ZnIn2SnO6 in R3, Sb substituting for Sn, 1 in 7 by DFT (LDA) (remark: doubtful: it includes the strain energy of another functional's geometry) => substitution energy E_sub 1.6 eV
CsBiSTe in R3m, neutral Cs vacancy, 28-atom cell, from the pure elements by BLYP+D3 (remark: doubtful: it includes the strain energy of another functional's geometry) => ΔEf 3.8 eV
InGa3As2Sb2 in Pmm2, neutral In interstitial, 32-atom cell, from the pure elements by DFT (LDA) (remark: doubtful: it includes the strain energy of another functional's geometry) => ΔEf 2.1 eV
WMo8 in I4/mmm by r2SCAN+SOC => DOS near EF (about ±0.4 eV) 0.574 states/eV per atom
Ca4Zn3In intermetallic in I4/mmm, tetragonal, neutral vacant Ca site (Va(Ca)), 32-atom supercell by DFT-HSE06 (remark: doubtful) => DOS near EF (about ±0.4 eV) 0.517 states/eV per atom
BaZnGa intermetallic in Pnma, orthorhombic by DFT-r2SCAN => DOS near EF (about ±0.4 eV) 0.633 states/eV per atom
chalcopyrite zinc silicon arsenide by PET-OMAD-S (machine-learned potential) => modulus of rigidity (Hill average) 43.70 GPa, Young's modulus (Voigt–Reuss–Hill average) 108.8 GPa, elastic stiffness c11 111.1 GPa, elastic stiffness c12 50.94 GPa, elastic stiffness c13 52.00 GPa, elastic stiffness c33 108.5 GPa
RuCo2Ni2Al5 intermetallic in Cm, monoclinic, (11-20) facet, 8.1 Å thick layer by MACE-MPA-0 (machine-learned potential) => surface energy 1.8 J/m2
ordered Mg0.4Cd0.6Te in C2, monoclinic, (100) facet, 15.3 Å thick layer by DFT-HSE06 => calculated band gap 1.8 eV [experiment: Mg0.4Cd0.6Te (alloy, F-43m): band gap 2.35 eV (film, 5 K)]
Ta2Co5NiAl4 intermetallic in I4/mmm, tetragonal by DFT-r2SCAN => mass per unit volume 9.359 g cm⁻³, average distance from each atom to its closest neighbor 2.471 Å, lattice constant a 3.943 Å, unit-cell parameter c 18.78 Å, average distance from Co to its 8 nearest neighbors 2.532 Å, average distance from Ni to its 8 nearest neighbors 2.464 Å
Y3Cu2 in Cmmm, (100) surface, 6.6 Å film by DFT (LDA) => work function φ 3.4 eV
ordered Ta0.8Nb0.2W in P4/mmm, tetragonal by PET-MAD-S 1.6 (machine-learned potential) => lowest ω_opt(Γ) (< 0 if imaginary) 39.78 1/cm